DFT results

BaSrTe2 (P4/mmm), at 3 GPa; DFT (PBEsol); calculated bandgap 1.27 eV
CoNi7 (Fm-3m); HSE12; calculated bandgap 0.00 eV
BaPRb (P63/mmc, #194); r2SCAN meta-GGA; calculated bandgap 1.08 eV
LuSc2AlN4 (R3m); HSE06 hybrid DFT; calculated bandgap 1.18 eV
Sc3GaAlN5 (I4mm); HSE06 hybrid DFT; calculated bandgap 1.41 eV
Li4CuNF2 (Immm); AK13; calculated bandgap 2.15 eV
Al3Ga2In2Sb7 (R3m, #160); HSE06 hybrid DFT; calculated bandgap 0.59 eV
AlAsO6Sr2 (Fm-3m, #225); HSE06 hybrid DFT; calculated bandgap 3.44 eV
chalcopyrite MgP2Si (I-42d, #122), on the lattice of CdSiP2; DFT (PBEsol); calculated bandgap 1.41 eV [experimental value: unstrained MgP2Si (I-42d): band gap = 2.2 eV]
BiErPt (F-43m, #216), on the lattice of ErPtSb; HSE06 hybrid DFT (remark: doubtful: the run may have ended in a false, metastable or unconverged electronic or spin state); calculated bandgap 0.00 eV
AgF5GaRb (Pmmm, #47), on the lattice of RbKGaF5; HSE06 hybrid DFT; calculated bandgap 5.17 eV
thortveitite (O7Sc2Si2) (C2/m, #12), at 3 GPa; DD-RSH-CAM; calculated bandgap 8.74 eV
AsAuSr2 (Fm-3m, #225); SCAN; calculated bandgap 0.74 eV
BiO2S2Sb (Cmcm, #63); HSE06 hybrid DFT; calculated bandgap 0.76 eV
TiNiSi4 (P4/mmm), +1.6% biaxial strain in the (100) plane, other dimensions held; HSE06 hybrid DFT; calculated bandgap 0.00 eV
Ca3N2OZn (P4/mmm, #123); WC; calculated bandgap 0.56 eV